Task: estimate the vdW-DF-C09 result for Pt replacing In in epsilon-In2S3 (1-in-12 replacement) (remark: doubtful: it includes the strain energy of another functional's geometry).
Answer: ΔE_sub 1.42 eV

Task: estimate the HISS result for tetragonal InAl2P2As(100) [I-4m2, no. 119] (4.0 Å thick film).
Answer: calculated min. direct gap 3.138 eV

Task: estimate the PET-MAD-S 1.6 (machine-learned potential) result for orthorhombic Ca3PbH2(110) [Cmcm, no. 63] (20.8 Å thick film).
Answer: surface energy σ 0.81 J/m²

Q: What does HSE06 give for orthorhombic CsHO(100) [Pnma, no. 62] (4.4 Å thick film)?
A: The calculated min. direct gap is 3.842 eV.

Task: estimate the GW (G₀W₀@HSE06) result for monoclinic Ge8Se2TeS5 [Cm, no. 8] (remark: doubtful).
Answer: absorption edge at α = 10 μm⁻¹ 0.910 eV, power reflection coefficient at 589 nm 62.85 %, real part of the complex refractive index at 589 nm 5.234, optical extinction coefficient at a wavelength of 589 nm 4.182, real part of the complex refractive index at 193 nm 1.399 and optical extinction coefficient at a wavelength of 193 nm 2.118

Task: estimate the GGA-PBEsol result for a neutral Pd vacancy (next to 4 Pd and 8 Zn) in tetragonal TiPd3Zn2 [P4/mmm, no. 123] (24-atom host supercell, chemical potentials taken from the elemental phases).
Answer: ΔEf 1.61 eV

Task: estimate the SCAN+rVV10 result for tetragonal Sc4ZrAg5(101) [P4/mmm, no. 123] (9.9 Å thick film).
Answer: calculated energy band gap 0.00 eV

Task: estimate the LDA result for trigonal IrCoPbO6 [P-31m, no. 162].
Answer: total magnetic moment per atom 0.04 μ_B/atom

Q: What does r2SCAN+SOC give for the (100) surface of Ba2RhPdGa [P4/nmm] (8.9 Å film) (remark: doubtful: it includes the strain energy of another functional's geometry)?
A: The surface energy σ is 0.72 J/m².

Q: What does PET-OMat-S (machine-learned potential) give for trigonal Ga3BN2P2 [P3m1, no. 156]?
A: The softest optical mode frequency at q = 0 (negative if unstable) is 72.66 1/cm.

Q: What does GGA-PBEsol give for tetragonal Pd2Au2Bi [P4/mbm, no. 127] (remark: without LO-TO splitting)?
A: The ω_max(Γ) is 193 1/cm.

Q: What does OFR2 give for orthorhombic Hf10Zn4AlGa [Cmmm, no. 65] (remark: doubtful: it includes the strain energy of another functional's geometry)?
A: The E_form is -0.21 eV per atom.

Q: What does LDA give for the (100) surface of MgIrGe [P4/nmm] (12.2 Å film)?
A: The near-Fermi-level density of states (DOS, window half-width ≈ 0.2 eV) is 0.514 states/eV per atom.

Q: What does r²SCAN give for Cl replacing S (3-fold site) in monoclinic AgPbAsS3 [P21/c, no. 14] (1-in-12 replacement) (remark: doubtful)?
A: The total magnetization of the cell is 0.500 Bohr magnetons and the largest atomic spin magnetic moment is 0.125 Bohr magnetons.

Q: What does EAM (force field) give for monoclinic Fe2Pd5 [C2/c, no. 15] (remark: without LO-TO splitting)?
A: The ω_max(Γ) is 225 1/cm.

Task: estimate the GGA-PBEsol result for tetragonal IrNi4Zn5(110) [P4/mmm, no. 123] (8.3 Å thick film).
Answer: average nearest-neighbor distance ⟨dNN⟩ 2.468 angstrom, film thickness (nucleus to nucleus) 6.680 angstrom and minimum atomic pair distance r_min 2.424 angstrom

Q: What does GGA-PBEsol give for hexagonal ZrW2 [P63/mmc, no. 194]?
A: The atomic volume is 18.2 A^3/atom.
In the lab, ZrW2 (Fd-3m) shows a volume of 18.40 Å³/atom (diffraction).

Task: estimate the SevenNet-0 (machine-learned potential) result for orthorhombic Zn2CuAg [Imma, no. 74].
Answer: ΘD (elastic) 171.9 K

Task: estimate the GGA-PBEsol result for the (001) surface of MgZnO2 [I41/amd] (8.5 Å film).
Answer: ionization potential (IP) 4.54 eV

Q: What does HSE06 give for Se replacing S in cubic MnNi3S4 [P-43m, no. 215] (1-in-16 replacement)?
A: The near-Fermi-level density of states (DOS, window half-width ≈ 0.4 eV) is 0.366 states/eV per atom.

Task: estimate the r²SCAN result for Pb replacing Sn in orthorhombic AuSnInSe3 [Cmcm, no. 63] (1-in-6 replacement).
Answer: lattice constant a 4.018 angstrom, b 14.40 angstrom, c lattice constant 10.76 angstrom, average of the 6 shortest interatomic distances from the doping site 3.019 angstrom and change in cell volume per atom 0.598 %

Q: What does HSE06 give for monoclinic Li3Lu3Se5S [Cm, no. 8]?
A: The K0 is 46 GPa.

Task: estimate the HSE06+D3 result for Cd4IBr7 [Pm].
Answer: ρ 5.069 g cm⁻³, average nearest-neighbor distance ⟨dNN⟩ 2.808 angstrom, lattice constant a 7.010 angstrom, b 4.061 angstrom, c lattice constant 13.28 angstrom and conventional-cell β 100.1 °

Q: What does r²SCAN give for the (10-10) surface of BaRh2In [P63/mmc] (12.0 Å film)?
A: The work function φ is 2.95 eV.

Task: estimate the GGA-PBEsol result for Zr replacing La (site 3 of 3) in monoclinic BaLa5Sb6 [C2/m, no. 12] (1-in-15 replacement).
Answer: ΔE_sub 1.02 eV

Q: What does HSE06 give for orthorhombic WAs2(010) [Cmc21, no. 36] (5.9 Å thick film) (remark: doubtful: it includes the strain energy of another functional's geometry)?
A: The surface energy σ is 1.08 J/m².

Task: estimate the TM result for a neutral Ga vacancy (site 2 of 4) in monoclinic Ga4Al4N7P [Cm, no. 8] (32-atom supercell) (remark: doubtful: the moment doesn't fit the electron count, so bands are partly filled on this k-mesh).
Answer: total magnetization of the cell 2.001 Bohr magnetons and largest atomic spin magnetic moment 0.421 Bohr magnetons

Q: What does GGA-PBEsol give for monoclinic BiNbO4(010) [C2/c, no. 15] (16.8 Å thick film)?
A: The surface energy σ is 0.92 J/m².

Q: What does r²SCAN give for vanadium replacing Ti in L12 TiIr3 [Pm-3m, no. 221] (1-in-8 replacement)?
A: The lattice constant a is 3.846 angstrom, the average of the 12 shortest interatomic distances from the doping site is 2.695 angstrom and the change in cell volume per atom is -0.403 %.

Q: What does r²SCAN give for the (10-10) surface of Ru5Co [R32] (6.6 Å film)?
A: The surface energy σ is 3.16 J/m².

Task: estimate the CHGNet 0.3.0 (machine-learned potential) result for orthorhombic BaCoO3(100) [Cmcm, no. 63] (8.5 Å thick film).
Answer: surface energy σ 0.39 J/m²

Task: estimate the r²SCAN result for orthorhombic TiSbTe(001) [Immm, no. 71] (12.9 Å thick film).
Answer: work function φ 4.86 eV